DFT results

compound  space group  functional  orientation-averaged shear modulus G [GPa]  isotropic Young's modulus [GPa]  isotropic Poisson's ratio  elastic stiffness constant C11 [GPa]  elastic stiffness constant C12 [GPa]  elastic stiffness constant C13 [GPa]  observed
spinel NiCr₂O₄  Fd3̄m, No. 227  DFT-PBE  35.6  100  0.407  200  168  168  C11 = 252 GPa (spinel), C12 = 140 GPa (spinel)
fcc Al  -  r2SCAN+rVV10  44.3  115  0.297  146  68.7  68.7  shear modulus = 25 GPa, Young's modulus = 70.3 GPa (isotropic), Poisson's ratio = 0.33 (cast), C11 = 105.6 GPa (single crystal, 298 K), C12 = 62 GPa (fcc)
AuIn2  Fm-3m  r2SCAN+rVV10  23.4  63.7  0.361  103  63.2  63.2  -
Li2B4O7  I41cd  r2SCANh  46.4  102  0.0946  134  -1.7  25.0  C11 = 135.3 GPa, C12 = 1.5 GPa (tetragonal), C13 = 33.5 GPa (tetragonal (4mm), single crystal)
CeRhAs (cerium rhodium arsenide)  Pnma, No. 62  optB88-vdW  30.3  83.0  0.369  110  61.0  79.5  -
Mg₁₀Si₃O₁₄(OH)₄  Pnn2, No. 34  optB86b-vdW  93.0  229  0.232  265  65.5  90.0  Mg10Si3O14(OH)4 (superhydrous B, Pnnm): shear modulus = 96.99 GPa (Hill average of single-crystal elastic constants), Poisson's ratio = 0.24 (Hill average of single-crystal elastic constants)
B2 TmZn  -  OFR2  40.5  103  0.273  110  58.3  58.3  shear modulus = 38.1 GPa (single crystal, 300 K, Hill average of measured single-crystal elastic constants), Young's modulus = 97 GPa (single crystal, 300 K, Hill average of measured single-crystal elastic constants), Poisson's ratio = 0.27 (single crystal, 300 K, Hill average of measured single-crystal elastic constants), C11 = 103.03 GPa (300 K), C12 = 55.23 GPa (300 K)
rock-salt RbF  Fm-3m  DFT-r2SCAN  14.5  37.4  0.290  64.4  12.3  12.3  shear modulus = 12.74 GPa (rock salt, single crystal, 300 K, Hill average from single-crystal constants, ultrasonic pulse), Young's modulus = 33.35 GPa (NaCl structure, polycrystal, 298 K, Voigt-Reuss-Hill average of single-crystal constants, from single-crystal elastic constants), Poisson's ratio = 0.299 (NaCl structure, polycrystal, 298 K, Voigt-Reuss-Hill average of single-crystal constants, from single-crystal elastic constants), C11 = 55.25 GPa (NaCl structure, single crystal, 298 K, adiabatic, ultrasonic), C12 = 12.5 GPa (rock salt, single crystal)